Computed values

| Compound | Symmetry | Case | experimental value | Theory | Remark | Result |
|---|---|---|---|---|---|---|
| CsClF2 | C2/m | (010) surface, 12.1 Å film | - | HSE06 | - | theoretical minimum direct band gap 5.452 eV |
| monoclinic FrPbSb | C2/m, No. 12 | (110) slab, 8.6 Å slab | - | HISS | - | theoretical minimum direct band gap 0.904 eV |
| orthorhombic copper(I) oxide | Cmcm, No. 63 | (100) slab, 3.7 Å slab | bulk Cu2O (Pn-3m): band gap = 2.17 eV (300 K, direct) | r2SCAN+D4 | - | theoretical minimum direct band gap 1.234 eV |
| CdSb2Si | - | (110) slab, approximately 9 Å thick, indexed in the unit cell of the ordered structure | - | HSE06 | - | theoretical minimum direct band gap 0.855 eV |
| stannite Cu2GeHgTe4 | - | (100) slab, 9.2 Å slab | - | LDA | doubtful: the gap is so narrow that the bands may be crossed or inverted | theoretical minimum direct band gap 0.166 eV |
| NiAs-type barium oxide | P63/mmc, No. 194 | (10-10) slab, 13.0 Å slab | bulk BaO (NaCl type, Fm-3m): smallest direct gap = 3.98 eV (single crystal, 2 K, direct gap at X point) | BLYP | doubtful | theoretical minimum direct band gap 1.855 eV |
| CuNbO3 | P-1 | (010) surface, 18.0 Å film | bulk CuNbO3 (C2/m): smallest direct gap = 2.09 eV (powder, diffuse reflectance) | HSE06 | - | theoretical minimum direct band gap 2.262 eV |
| kaolinite Al2H4O9Si2 | - | two-dimensional structure, 2L | - | rev-vdW-DF2 | - | theoretical minimum direct band gap 1.498 eV |
| SrAs | P-6m2 | - | - | HSE06 | - | theoretical minimum direct band gap 1.386 eV |
| monoclinic zirconium dioxide | C2/m, No. 12 | (001) slab, 13.0 Å slab | bulk ZrO2 (monoclinic, P21/c): smallest direct gap = 5.3 eV (electron energy loss spectroscopy) | HISS+SOC | - | theoretical minimum direct band gap 6.613 eV |
| trigonal CaSi2SrZn2 | P-3m1, No. 164 | (11-20) slab, 10.5 Å slab | - | HSE06 | - | theoretical minimum direct band gap 0.452 eV |
| orthorhombic SiSn | Fmmm, No. 69 | (001) slab, d_slab = 16.4 Å, hydrogen termination | - | HSE12s | - | theoretical minimum direct band gap 0.248 eV |
| In3Ga2PSb4 | R3m | (11-20) surface, 8.8 Å film | - | HSEsol | - | theoretical minimum direct band gap 1.289 eV |
| rhombohedral Bi2Li4Sr | R-3m, No. 166 | (11-20) slab, 9.5 Å slab | - | HSE06 | - | theoretical minimum direct band gap 1.200 eV |
| orthorhombic La2N3OTa | Immm, No. 71 | (100) slab, 5.9 Å slab | - | HSE06 | - | theoretical minimum direct band gap 1.393 eV |
| monoclinic BiGaGeTe4 | C2/m, No. 12 | two-dimensional structure, 2L | - | vdW-DF2 | doubtful: the gap is so narrow that the bands may be crossed or inverted | theoretical minimum direct band gap 0.294 eV |
| monoclinic CaO6Sr5 | C2/m, No. 12 | (010) slab, 5.4 Å slab | - | HSE12 | - | theoretical minimum direct band gap 2.392 eV |
| rhombohedral PtS6Sn2 | R-3, No. 148 | - | - | sX-LDA | - | theoretical minimum direct band gap 2.331 eV; direction-averaged hole mass mh (harmonic mean) 0.758 m_0 |
| Sr2Ti2AsSbOF2 | I4mm | (100) surface, 4.0 Å film | - | r2SCAN | doubtful: the gap is so narrow that the bands may be crossed or inverted | theoretical minimum direct band gap 0.046 eV |
| orthorhombic O4SbTl | Cmmm, No. 65 | - | - | HSE06 | - | theoretical minimum direct band gap 1.231 eV |
| hexagonal AuCaSb | P63mc, No. 186 | (10-10) slab, 12.1 Å slab | - | HSE06 | - | theoretical minimum direct band gap 0.550 eV |
| double perovskite calcium magnesium tungstate | - | (010) slab, 11.1 Å slab | - | HSE06 | - | theoretical minimum direct band gap 3.777 eV |
| CuAlSe2 | P42/m | - | CuAlSe2 (chalcopyrite, I-42d): band gap = 2.67 eV | HSE12 | - | theoretical minimum direct band gap 4.462 eV |
| orthorhombic S2Se2SnZr | Pmn21, No. 31 | two-dimensional structure, 2L | - | MS-B86bl | - | theoretical minimum direct band gap 1.016 eV |